Calculations on MgCu2-type HfMo₂ with DFT-r2SCAN yield an electron-phonon resistivity at 300 K of 12.2 micro-ohm cm.

With DFT-PBEsol, we obtain for TiNbSi (space group P3m1) a formation energy per atom of -0.12 eV per atom.

Calculations on tetragonal CoPtIrAl₃ (space group P4mm) with PET-OMat-S (machine-learned potential) (remark: without LO-TO splitting) yield a maximum zone-center phonon frequency (no LO-TO splitting) of 387 1/cm.

With DFT (LDA), we obtain for NaCl-type BaTe a ν (Hill average) of 0.271, a polycrystalline longitudinal sound velocity of 3.359 km/s, a polycrystalline transverse sound velocity of 1.882 km/s and a Debye temperature from elastic constants of 181.4 K.

With DFT-PBEsol, we obtain for GaBAs2 (space group P-4m2) (remark: doubtful) a κl,avg (300 K) of 50.47 W/m-K, a κL (⊥ c, 300 K) of 55.76 W/m-K, a c-axis phonon thermal conductivity κph at T = 300 K of 39.88 W/m-K and an isotopically pure lattice thermal conductivity κ_pure at 300 K, averaged over x, y and z of 53.01 W/m-K.

With DFT-r2SCAN, we obtain for FeSi-type PtGa (lattice fixed to that of PtAl) a DOS near EF (about ±0.2 eV) of 0.191 states/eV per atom.

Calculations on hexagonal CdSe (at 0.5 GPa) with DFT-PBEsol yield a cell volume per atom of 28.0 Å3/atom. Experimentally, CdSe (P63mc) at ambient pressure has a volume of 28.05 Å³/atom (diffraction).

With HSE06@PBE, we obtain for CaO (under uniaxial strain of +3% in the [001] direction, other dimensions fixed) a calculated lowest direct bandgap of 6.004 eV. Measurements on unstrained CaO (NaCl type, Fm-3m) find a smallest direct gap of 6.88 eV (single crystal, 2 K, direct gap at X point).

Calculations on trigonal HfNbSi (space group P3m1) (lattice fixed to that of HfMoSi) with DFT-r2SCAN yield a phonon-limited in-plane resistivity ρab at 300 K of 19.97 micro-ohm cm, a c-axis resistivity due to electron-phonon scattering at 300 K of 38.03 micro-ohm cm, an EPC constant λ of 0.446 and an electronic mean free path at T = 300 K of 5.281 nm.

Calculations on cubic perovskite BaSnO₃ with DFT-PBE (remark: doubtful) yield an orientationally averaged effective hole mass (harmonic average) of 1.015 m₀.

With MACE-MPA-0 (machine-learned potential), we obtain for orthorhombic Sc₂InN₃ (space group Immm) a cell volume per atom of 11.9 Å3/atom.

With DFT-PBEsol, we obtain for breithauptite (NiSb) (space group P63/mmc) (remark: without LO-TO splitting) a maximum zone-center phonon frequency (no LO-TO splitting) of 264 1/cm.

With DFT (LDA), we obtain for zinc blende SnGe (-1.5% (001) biaxial strain) a DOS near EF (about ±0.2 eV) of 0.055 states/eV per atom.

With PBE+D3(BJ), we obtain for tetragonal SiS₂ (-4.5% (001) biaxial strain) a calculated lowest direct bandgap of 2.801 eV.

With PET-MAD-S 1.6 (machine-learned potential), we obtain for GaSb (+1.5% axial strain in the [111] direction) a strain energy of 1.767 meV/atom and an applied uniaxial stress (σ > 0 for tension) of 1.313 GPa.

With DFT (LDA), we obtain for berndtite (SnS₂) (space group P3̄m1) (+0.75% (0001) biaxial strain) a cell volume per atom of 22.0 Å3/atom.